Computed values

| formula | symmetry | system | method | remark | theoretical energy gap [eV] | experimental value |
|---|---|---|---|---|---|---|
| C$_{2}$H$_{5}$F$_{6}$N$_{2}$Bi | P2$_{1}$/c, #14 | - | PBE0 | - | 5.28 | - |
| Al$_{2}$PN | Amm2, #38 | - | HSE06 | - | 1.00 | - |
| Ni-Ag-Sn compound Ni$_{12}$Ag$_{3}$Sn | P4/mmm, #123 | - | PBEsol+DMFT | - | 0.00 | - |
| Ti$_{2}$SnPtS$_{8}$ (titanium tin platinum sulfide) | P3m1, #156 | (0001)-plane biaxial strain: -2.4%, cell clamped out of plane | GW (G₀W₀@HSE06) | - | 0.99 | - |
| WTi$_{3}$Se$_{8}$ (tungsten titanium selenide) | P$\bar{6}$m2, #187 | using the WMo$_{3}$Se$_{8}$ cell parameters | vdW-DF2 | - | 0.00 | - |
| ZnCd$_{5}$S$_{2}$Te$_{4}$ | Cm, #8 | (001) in-plane biaxial strain of -1.5% | r²SCAN | - | 0.94 | - |
| Cd$_{3}$Sn$_{2}$Se$_{2}$Te$_{3}$ | C2/m, #12 | using the Sn$_{2}$Ge$_{3}$Se$_{2}$Te$_{3}$ cell parameters | PBEsol | - | 0.00 | - |
| C10H34N4Li2O22P4 | P-1 | - | LDA | - | 4.23 | - |
| C$_{3}$H$_{7}$NO$_{2}$Se | P2$_{1}$2$_{1}$2$_{1}$, #19 | - | r2SCAN+D3(BJ)-ATM | - | 4.71 | - |
| C$_{3}$H$_{12}$GaN | R3m, #160 | P = 4 GPa | HSE06+D3 | - | 6.70 | - |
| HfMnCoSn | F-43m | on the lattice of TiMnCoSn | r2SCAN+SOC | doubtful: the run may have ended in a false, metastable or unconverged electronic or spin state | 0.00 | - |
| MgVO3 | R-3 | no spin | PBEsol | - | 0.00 | - |
| CSe2 | P42/mnm | - | HSE06+D3 | - | 3.25 | - |
| Nb3Se4 | P63/m | - | vdW-DF-cx | - | 0.00 | band gap 0 eV (a metal, no gap) |
| PdGa2F8 | C2/m | at 4 GPa | M11-L | - | 1.86 | - |
| HfTaSnTe6 | P3m1 | +3% uniaxial strain along [11-20] | HSE06+D3(BJ) | - | 0.00 | - |
| Zr-Nb-Ir compound Zr$_{3}$Nb$_{3}$Ir$_{2}$ | Pmm2, #25 | +3.38% shear, axes [100] and [001] | r2SCAN+rVV10+SOC | - | 0.00 | - |
| LiTaS$_{3}$ (lithium tantalum sulfide) | Pnma, #62 | (010)-plane biaxial strain: +3%, cell clamped out of plane | evGW0@r2SCAN | - | 2.12 | - |
| NiSr$_{2}$O$_{3}$I | P4/nmm, #129 | - | HSE06 | - | 0.00 | - |
| alpha-Li$_{3}$N | - | (0001) in-plane biaxial strain of -1.2% | GW (G₀W₀@PBE) | - | 1.77 | unstrained Li3N (hexagonal alpha-Li3N, P6/mmm): band gap 2.18 eV (single crystal, optical measurement) |
| C4H5N3O2 | P1 | +2% uniaxial strain along [010] | rVV10 | - | 2.04 | - |
| ReRuFeAl | F-43m | - | r²SCAN | - | 0.00 | - |
| SrMg$_{2}$NiF$_{8}$ (strontium magnesium nickel fluoride) | P2/m, #10 | spin spiral, turn angle 120° | LDA | - | 1.16 | - |
| GeIBr$_{2}$ | C2/m, #12 | P = 2 GPa | evGW0@r2SCAN | - | 4.37 | - |